Simulation summary

Q: What does DFT-LDA give for B2AsP in Pmc21 (remark: doubtful: it includes the strain energy of another functional's geometry)?
A: The energy of mixing from BP and BAs in the P63mc structure is 9.201 meV/atom.

Q: What does HSE give for GaZn2AgO4 in I-42m?
A: The calculated smallest direct gap is 1.929 eV.

Task: estimate the r²SCAN+D4 result for KLiSO4 in I-4.
Answer: lowest optical phonon at the zone centre (negative if imaginary) -33.31 cm⁻¹, mean electronic relative permittivity 2.049, long-wavelength refractive index (mean over directions) 1.431 and birefringence (extraordinary less ordinary index) -0.005
In experiments on KLiSO4 (II, P63), the size of the birefringence is 0.0006 (at 546.1 nm). In experiments on KLiSO4 (hexagonal, P63), the refractive index is 1.4717 (at 589 nm, along c).

Q: What does r²SCAN give for Zn2AgMg in I4/mmm?
A: The density is 6.813 g/cm³, the mean distance to the nearest neighbour is 2.822 Å, the lattice constant a is 4.025 Å, the lattice constant c is 7.912 Å and the mean distance from the Ag site to its 12 nearest neighbours is 2.830 Å.

Q: What does DFT-LDA give for indium monosulfide in R-3m (-3% biaxial strain in the (0001) plane)?
A: The volume is 24.3 Å³ per atom.
When unstrained InS (Pnnm) is measured, the volume is 23.29 Å³/atom (diffraction).

Q: What does PET-OMAD-S (machine-learned potential) give for Zn5Hg3S5Se3 in P3m1?
A: The lowest optical phonon at the zone centre (negative if imaginary) is 16.61 cm⁻¹.

Q: What does SevenNet-l3i5 (machine-learned potential) give for BaCsCO3F in P-6m2 (remark: without LO-TO splitting)?
A: The highest zone-center phonon frequency is 1374 cm⁻¹.

Task: estimate the MACE-MPA-0 (machine-learned potential) result for K4AuICl2 in P2/m.
Answer: shear modulus (Hill average) 6.81 GPa, Young's modulus (Hill average) 17.79 GPa, highest zone-centre vibration of the computed cell 136.3 cm⁻¹, Poisson's ratio (Hill average) 0.307, longitudinal speed of sound in a polycrystal 2.825 km/s and transverse speed of sound in a polycrystal 1.491 km/s

Q: What does DFT-LDA give for SnCaAg2Cl6 in R3?
A: The calculated band gap is 2.68 eV.

Task: estimate the GGA-PBEsol result for AlB7P8 in P3m1.
Answer: mean electron effective mass 0.33 electron masses

Task: estimate the sX-LDA result for InRb2CsBr3Cl in Pm (+1.6% biaxial strain in the (001) plane).
Answer: calculated smallest direct gap 3.715 eV

Q: What does MACE-MPA-0 (machine-learned potential) give for AlCa3O in Pm-3m?
A: The volume is 23.0 Å³ per atom.

Q: What does MACE-MPA-0 (machine-learned potential) give for Al2Ag2S3Te in C2?
A: The bulk modulus is 48 GPa.

Q: What does GGA-PBEsol give for ordered AlP0.6Sb0.4 in I-4m2 (remark: without LO-TO splitting)?
A: The highest zone-center phonon frequency is 425 cm⁻¹.

Q: What does HSE give for Zn3BeTe3S in Cm (remark: doubtful: it includes the strain energy of another functional's geometry)?
A: The energy of mixing from BeZn3Te4 and BeZn3S4 in the I-42m structure is 33.66 meV/atom.

Task: estimate the r²SCAN result for PtHfSi in Pnma.
Answer: formation energy -1.17 eV per atom